When ZnP2 (P43212) is measured, the volume is 19.82 Å³/atom (diffraction). According to PET-OMAD-S (machine-learned potential), ZnP2 in R3m has an atomic volume of 15.6 Å3/atom.
At the PET-OMAD-S (machine-learned potential) level, Sn$_2$Be$_2$P$_3$Sb in C2 shows an atomic volume of 21.2 Å3/atom.
According to SevenNet-0 (machine-learned potential), AlIrO$_4$ in I4$_1$md (at a pressure of 5 GPa) has an atomic volume of 9.9 Å3/atom.
At the CHGNet 0.3.0 (machine-learned potential) level, SmKO$_2$ in R$\bar{3}$m (ε_[11$\bar{2}$0] = +0.75%, uniaxial) shows an atomic volume of 17.6 Å3/atom.
At the MS2 level, AgInSiSe4 in I-4 shows an atomic volume of 25.6 Å3/atom.
According to PBE0, ZnPb$_5$STe$_5$ in P3m1 has an atomic volume of 41.1 Å3/atom.
In the lab, Bi2Te3 (R-3m) shows a volume of 33.95 Å³/atom (diffraction). At the DFT-r2SCAN level, Bi2Te3 in R-3c shows an atomic volume of 38.5 Å3/atom.
According to r²SCAN+D3(BJ), PbCa$_2$Cl$_6$ in P$\bar{3}$1m has an atomic volume of 28.7 Å3/atom.
According to LDA+U, NiRbO$_6$I in P312 has an atomic volume of 14.7 Å3/atom.
At the DFT-PBEsol level, AlIn$_2$PAs$_2$ in Pm (ε_[001] = +1%, uniaxial) shows an atomic volume of 25.6 Å3/atom.
In experiments on MgSrF4 (P21), the volume is 13.20 Å³/atom (150 K, diffraction). According to SevenNet-l3i5 (machine-learned potential), MgSrF$_4$ in I4$_1$/a has an atomic volume of 14.8 Å3/atom.
According to DFT (LDA), TaW6 in C2/m has an atomic volume of 15.7 Å3/atom.
At the DFT (LDA) level, CoCl$_3$ in P$\bar{3}$1m shows an atomic volume of 19.1 Å3/atom.
According to DFT-r2SCAN, orthorhombic MgSiN$_2$ in Pna2$_1$ (at a pressure of 4 GPa) has an atomic volume of 10.4 Å3/atom.
At the DFT-PBEsol level, Ni$_7$Fe$_2$ in P$\bar{6}$2m shows an atomic volume of 10.6 Å3/atom.
At the DFT-PBEsol level, BaCuTeO6 in P-31c shows an atomic volume of 14.6 Å3/atom.
Experiment gives unstrained HgO (Imm2) a volume of 16.13 Å³/atom (diffraction). According to vdW-DF-C09, HgO in P3221 (+1.5% biaxial strain in the (10-10) plane) has an atomic volume of 15.1 Å3/atom.
At the rVV10 level, Sn4H8N2S2 in C2/c (+1% biaxial strain in the (001) plane) shows an atomic volume of 16.6 Å3/atom.
At the PET-OMat-S (machine-learned potential) level, YAgAl in Imm2 shows an atomic volume of 21.8 Å3/atom.
According to DFT-HSE06, InAlAgLiS$_4$ in I$\bar{4}$ has an atomic volume of 22.1 Å3/atom.
At the PET-OMat-S (machine-learned potential) level, Ir$_2$NiSe$_4$ in C2/m (ε_[001] = -0.8%, uniaxial) shows an atomic volume of 18.7 Å3/atom.
When MnNaSi2O6 (C2/c) is measured, the volume is 10.60 Å³/atom (diffraction). At the DFT-PBEsol level, namansilite (MnNaSi$_2$O$_6$) (FM) shows an atomic volume of 10.7 Å3/atom.
In the lab, InAgSe2 (I-42d) shows a volume of 27.00 Å³/atom (diffraction). According to DFT-r2SCAN, InAgSe$_2$ in R$\bar{3}$m has an atomic volume of 22.6 Å3/atom.
At the DFT-r2SCAN level, PtPdV in Pmmm shows an atomic volume of 14.2 Å3/atom.